Simulation summary

DFT (PBEsol) predicts that Ti2AuCuSi4 (space group P-4m2) (at 10 GPa) has a lattice constant a of 3.559 Å, a lattice constant c of 8.425 Å, a density of 7.292 g/cm³, a mean distance to the nearest neighbour of 2.531 Å, a shortest distance from Cu to its first shell of neighbours of 2.516 Å and a longest distance from Cu to its first shell of neighbours of 2.519 Å. DFT-LDA predicts that trigonal Zn3S2Te (space group P3m1, trigonal) has an elastic constant C13 of 52.00 GPa, an elastic constant C33 of 139.5 GPa, an elastic constant C44 of 22.93 GPa, a Poisson's ratio (Hill average) of 0.340, a longitudinal speed of sound in a polycrystal of 4.817 km/s and a transverse speed of sound in a polycrystal of 2.371 km/s. HSE06@PBE predicts that rhombohedral LaSb5O12 (space group R-3m, rhombohedral) has a computed band gap of 4.52 eV. PET-OMAD-S (machine-learned potential) predicts that monoclinic Ta2Nb2VN5 (space group C2/m, monoclinic) has a volume of 10.1 Å³ per atom. DFT (PBEsol) gives trigonal Ga3N2As (space group P3m1, trigonal) a formation energy of -0.21 eV per atom. DFT-LDA gives monoclinic HfWO4 (space group P21/c, monoclinic) (+1% axial strain along [010] at fixed cross-section) a mean distance to the nearest neighbour of 2.003 Å, a shortest distance from Hf to its first shell of neighbours of 2.044 Å and a longest distance from Hf to its first shell of neighbours of 2.131 Å. DFT (PBE) predicts that monoclinic IrPtNi2Si4 (space group Pm, monoclinic) (-2% isotropic strain within the (100) plane) has a longest distance from Ir to its first shell of neighbours of 2.819 Å and a strain normal to the (100) plane of 1.992 %. As measured, TiRu (Pm-3m) has a volume of 14.47 Å³/atom (diffraction). MACE-MPA-0 (machine-learned potential) predicts that CsCl-type TiRu has a volume of 14.6 Å³ per atom. In the lab, Fe (Im-3m) shows a volume of 11.78 Å³/atom (diffraction). revPBE predicts that bcc Fe has a volume of 11.7 Å³ per atom. vdW-DF gives trigonal Hg2SSe (space group P3m1, trigonal) a lowest optical phonon at the zone centre (negative if imaginary) of 18.91 cm⁻¹. LDA (VWN)+SOC gives trigonal PbSn2Se3 (space group P-3m1, trigonal) a computed smallest direct gap of 0.240 eV. WC predicts that cubic TiPtAl2 (space group Fm-3m, cubic) has a net magnetic moment of 0.53 μB per atom. r2SCAN+D4 predicts that tetragonal In3P2As (space group I-4m2, tetragonal) has a mean electron effective mass of 0.05 electron masses. When Nd2NiO4 (I4/mmm) at ambient pressure is measured, the volume is 12.96 Å³/atom (diffraction). DFT (PBE) gives tetragonal Nd2NiO4 (space group I4/mmm, tetragonal) (under an applied pressure of 9 GPa) (remark: not the ground state) a volume of 12.1 Å³ per atom. PBE+D3(BJ) gives trigonal Nb4ZrSe9Te (space group P3m1, trigonal) a density of 6.666 g/cm³, a mean distance to the nearest neighbour of 2.624 Å, a lattice constant a of 3.497 Å, a lattice constant c of 30.60 Å and a mean distance from the Nb site to its 6 nearest neighbours of 2.627 Å. GW (G0W0 from PBE) predicts that orthorhombic WMo3S8 (space group Pmm2, orthorhombic) has a computed band gap of 1.17 eV. In experiments on SrZn2Sb2 (P-3m1), the volume is 27.06 Å³/atom (diffraction). optB88-vdW gives trigonal SrZn2Sb2 (space group P-3m1, trigonal) a volume of 28.3 Å³ per atom. When MnRh (tetragonal CuAu (L1_0) type, P4/mmm) is measured, the ordered moment is 2.3 μB (for Mn, 77 K, neutron diffraction). DFT (PBE) predicts that cubic MnRh (space group Pm-3m, cubic) has a largest spin moment on one atom of 3.468 μB, a Poisson's ratio (Hill average) of 0.301, a longitudinal speed of sound in a polycrystal of 5.646 km/s, a transverse speed of sound in a polycrystal of 3.014 km/s and an elastic Debye temperature of 416.4 K. PBE+D3 predicts that monoclinic GeSi2O6 (space group C2, monoclinic) (under biaxial strain of -4.5% in the (001) plane, other dimensions fixed) has a computed band gap of 4.89 eV. DFT (PBEsol) gives SrGe6N8 (space group Imm2) a computed band gap of 2.89 eV. Measurements on CdS (P63mc) find a = 4.136, c = 6.714 Å and a density of 4.82 g/cm³ (300 K). DFT (PBEsol) predicts that wurtzite CdS (space group P63mc, hexagonal) has a lattice constant a of 4.130 Å, a lattice constant c of 6.720 Å, a density of 4.833 g/cm³, a mean distance to the nearest neighbour of 2.525 Å, a shortest distance from Cd to its first shell of neighbours of 2.525 Å and a longest distance from Cd to its first shell of neighbours of 2.530 Å. HSE06@PBE predicts that rhombohedral Na3SbS3 (space group R3c, rhombohedral) (under an applied pressure of 4 GPa) (remark: doubtful: the step to a band edge, which was taken from another method's bands, may not hold here) has a computed band gap of 3.08 eV. DFT-LDA gives monoclinic Sc3YB2N6 (space group Cm, monoclinic) (-3% isotropic strain within the (100) plane) a computed band gap of 1.86 eV. DFT-LDA predicts that a two-dimensional crystal of Ge2SSe has a hole mass (harmonic mean over directions) of 0.126 m_e. HSE06@PBE predicts that HfSn3O8 (space group I-42m) (at 7.5 GPa) has a computed band gap of 3.64 eV. DFT (PBEsol) gives orthorhombic GaAlAsBi (space group I212121, orthorhombic) a volume of 26.9 Å³ per atom. DFT-LDA predicts that monoclinic Ge4S2SeTe (space group Pm, monoclinic) (-2% strain applied along the [100] axis) has a computed smallest direct gap of 0.631 eV. optB88-vdW predicts that tetragonal ZnSnSb2 (space group I-42d, tetragonal) (under an applied pressure of 4 GPa) has a volume of 30.3 Å³ per atom. DFT-LDA gives a two-dimensional crystal of HfTaSn2S8 (in-plane strain: -1.5%, biaxial) a work function of 5.91 eV. PW91 gives a two-dimensional crystal of ZrSeTe (in-plane strain: +2%, biaxial) an ionization potential of 4.95 eV. MACE-MPA-0 (machine-learned potential) gives tetragonal Ba2ZnN2 (space group I4/mmm, tetragonal) (-1% isotropic strain within the (100) plane) (remark: without LO-TO splitting) a highest zone-center phonon frequency of 652 cm⁻¹. DFT (PBE) predicts that tetragonal TiRuPtSi2 (space group I-4m2, tetragonal) (using the ZrRuPtSi2 cell parameters) has a mean distance to the nearest neighbour of 2.492 Å and a mean distance from the Ti site to its 16 nearest neighbours of 3.116 Å.